Computed values

| Crystal | Symmetry | Case | Method | Phonon-limited resistivity at 300 K [μΩ cm] | experiment |
|---|---|---|---|---|---|
| alpha-Ti | P63/mmc | - | PBEsol | 49.8 | resistivity = 42 μΩ cm (293 K, handbook value) |
| beta′-CuZn | - | - | r2SCAN | 4.0 | resistivity = 4 μΩ cm (β, 298 K, ordered, approximate, read from composition curve) |
| B2 MgAg | Pm-3m | at 5 GPa | r2SCAN | 3.1 | MgAg (Pm-3m) at ambient pressure: resistivity = 4.873 μΩ cm |
| hexagonal zirconium tungsten aluminum carbide ZrWAlC | P-6m2 | - | PBEsol | 66.7 | - |
| alpha-NbPd3 | - | - | PBEsol | 12.6 | - |
| fluorite-type PtAl2 | Fm-3m | - | r2SCAN | 6.9 | - |
| L12 ScGa3 | - | -2.25% biaxial strain in the (111) plane | PBEsol | 11.5 | - |
| cubic Cu-Al compound CuAl2 | Fm-3m | on the lattice of AuAl2 | PBEsol | 6.1 | unstrained CuAl2 (I4/mcm): resistivity = 6.5 μΩ cm (295 K) |